Calculated properties

At the r2SCAN level, AsNiSc [Pnma] shows a bulk elastic modulus of 138 GPa.
At the HSE06 level, Ba$_{2}$O$_{3}$Pt [Immm] shows a volume per atom of 17.5 Å3/atom.
At the r2SCAN level, Ga$_{3}$Mg$_{2}$Pt [P6$_{3}$/mmc] (spin polarisation off) shows a formation energy per atom of -0.47 eV/atom.
According to r2SCAN, the (10-11) surface of TiS2 [P-3m1] has a surface energy per unit area of 0.47 J m-2.
At the HSE06 level, Cu$_{2}$Se$_{3}$Si [Imm2] shows a theoretical direct band gap of 0.57 eV and a theoretical SOC-corrected band gap of 0.50 eV.
According to r2SCAN, CoNiSi$_{4}$ [P4/mmm] has a formation energy per atom of -0.42 eV/atom.
According to r2SCAN, Al$_{20}$B$_{41}$BeLu [P$\bar{6}$] has a formation energy per atom of -0.06 eV/atom.
According to a hybrid's calculation of manganese's light (HSE06 ΔSCF on r²SCAN+U's structure, scaled to measurement), BMgO$_{4}$Sc [Pmc2$_{1}$] has a photon energy of Mn(II) emission of 1.68 eV.